Crystal	Space group	Case	experiment	Method	Remark	Result
MoWC2	R-3m	-	-	optB88-vdW	-	DOS near EF (about ±0.2 eV) 0.587 states/eV per atom; average Fermi velocity 5.992 10⁵ m/s
tetragonal Ge₂TaZr	#123	-	-	DFT-r2SCAN	-	DOS near EF (about ±0.2 eV) 0.497 states/eV per atom; average Fermi velocity 4.896 10⁵ m/s; isotropic shear modulus μ (Hill approximation) 66.55 GPa; isotropic Young's modulus in the Voigt–Reuss–Hill (VRH) scheme 171.9 GPa; C11 220.9 GPa; C12 145.5 GPa
Li2CuSb	F-43m	+1% uniaxial strain along [111]	-	GW (G0W0@PBE)	-	calculated Eg^dir 1.371 eV
w-aluminum nitride	-	-	band gap 6.2 eV (wurtzite, 300 K, direct)	DFT-HSE06	-	calculated energy band gap 5.54 eV
rock-salt strontium sulphide	#225	under uniaxial strain of +0.5% in the [001] direction	unstrained SrS (NaCl type, Fm-3m): density 3.7 g/cm³	DFT-PBEsol	-	density 3.726 g/cm3; mean nearest-neighbor separation 2.982 Å; shortest Sr nearest-neighbour distance 2.982 Å; longest Sr bond length in the first coordination shell 2.999 Å; avg. transverse strain εT -0.066 %
trigonal NTiW	#156	-	-	DFT-PBEsol	-	(ρλ)_avg over directions 10.11 10⁻¹⁶ Ω m²; basal-plane resistivity scaling figure of merit (ρ0λ) 10.44 10⁻¹⁶ Ω m²; c-axis resistivity–mean free path product 9.518 10⁻¹⁶ Ω m²; Poisson's ratio (Hill) 0.278; longitudinal wave velocity of the polycrystalline aggregate 6.373 km s⁻¹; isotropic aggregate VS 3.534 km s⁻¹
ilmenite CdSnO3	R-3	-	-	DFT (LDA)	-	electron band mass 0.18 m₀
rhombohedral ordered Sc₀.₂₅Al₀.₅Ga₀.₂₅N	#166	-	-	DFT-PBEsol	-	lowest zone-center optical phonon frequency (negative if imaginary) 126.8 cm-1; mean high-frequency relative permittivity 7.400; static refractive index n(0) averaged over directions 2.720; optical anisotropy Δn (ne − no) -0.050
fluorite-type Ga₂Pt	#225	under biaxial strain of +2% in the (110) plane	-	DFT-PBE	doubtful	strain energy 6.201 meV/atom
YGaN2	P-4m2	-	-	DFT-PBEsol	-	density 5.367 g/cm3; mean nearest-neighbor separation 2.064 Å; a-axis lattice constant 3.457 Å; cell length c 4.833 Å; mean bond length between the Y site and its 4 nearest neighbours 2.212 Å
tetragonal MoNbTi	#107	-	-	SevenNet-l3i5 (machine-learned potential)	without LO-TO splitting	highest phonon wavenumber at q = 0 (without LO–TO splitting) 203 cm-1
zinc-blende cadmium telluride	#216	under biaxial strain of -1% in the (001) plane	unstrained CdTe (F-43m): volume 34.01 Å³/atom (diffraction)	PET-MAD-S 1.6 (machine-learned potential)	-	atomic volume 35.0 Å3/atom